Calculated properties

tetragonal strontium nitride fluoride [I41/amd, No. 141] by HSE06 -> theoretical band gap 2.0 eV
alpha-quartz silicon dioxide [P3221, No. 154] by GW (G0W0 from r2SCAN) -> theoretical band gap 9.8 eV [experiment: band gap 8.6 eV (XPS valence edge plus core-level electron energy loss onset)]
Sc5Ti6B10C6 [P3m1] by r2SCAN+rVV10 -> theoretical band gap 0.0 eV
Tl3Ga5O12 [Pc] by HSE06 -> theoretical band gap 2.0 eV